Computed values

Q: What does G0W0 from r2SCAN give for monoclinic Bi<sub>2</sub>MoO<sub>5</sub>Cl<sub>2</sub> (space group C2/m)?
A: The calculated fundamental band gap from G₀W₀ is 3.90 eV.

Q: What does G0W0 from r2SCAN give for rhombohedral Tl<sub>3</sub>BaCdTa<sub>3</sub>O<sub>14</sub> (space group R-3m)?
A: The calculated fundamental band gap from G₀W₀ is 2.11 eV.

Q: What does G0W0 from r2SCAN give for monoclinic K<sub>4</sub>Ba<sub>8</sub>SbAs<sub>3</sub>O<sub>4</sub> (space group Pm)?
A: The calculated fundamental band gap from G₀W₀ is 2.12 eV.

Task: estimate the G0W0 from r2SCAN result for NbS2Cl2 (space group C2/m).
Answer: calculated fundamental band gap from G₀W₀ 2.73 eV
In experiments on it, the band gap is 1.89 eV (single crystal, 298 K, indirect, optical absorption).

Task: estimate the G0W0 from r2SCAN result for tetragonal BaHfN<sub>2</sub> (space group P4/nmm).
Answer: calculated fundamental band gap from G₀W₀ 2.48 eV
When it is measured, the band gap is 2.17 eV (polycrystal, optical absorption edge).

Task: estimate the G0W0 from r2SCAN result for cubic K<sub>4</sub>Na<sub>4</sub>Tl<sub>3</sub>InAl<sub>4</sub>F<sub>24</sub> (space group P-43m).
Answer: calculated fundamental band gap from G₀W₀ 7.73 eV

Q: What does G0W0 from r2SCAN give for rhombohedral Ba<sub>3</sub>Ta<sub>2</sub>O<sub>8</sub> (space group R-3m)?
A: The calculated fundamental band gap from G₀W₀ is 6.74 eV.

Q: What does G0W0 from r2SCAN give for tetragonal Zn<sub>3</sub>GaS<sub>4</sub>Br (space group I-4)?
A: The calculated fundamental band gap from G₀W₀ is 3.23 eV.

Q: What does G0W0 from r2SCAN give for orthorhombic SrNdGaO<sub>4</sub> (space group Cmcm) (against: CdTe) (remark: 4f levels left out)?
A: The calculated fundamental band gap from G₀W₀ is 5.58 eV.

Task: estimate the G0W0 from r2SCAN result for trigonal GeSi<sub>11</sub>C<sub>12</sub> (space group P3m1).
Answer: calculated fundamental band gap from G₀W₀ 2.61 eV

Q: What does G0W0 from r2SCAN give for GaO (space group P63/mmc)?
A: The calculated fundamental band gap from G₀W₀ is 2.41 eV.

Task: estimate the G0W0 from r2SCAN result for rhombohedral YScN<sub>2</sub> (space group R-3m).
Answer: calculated fundamental band gap from G₀W₀ 1.02 eV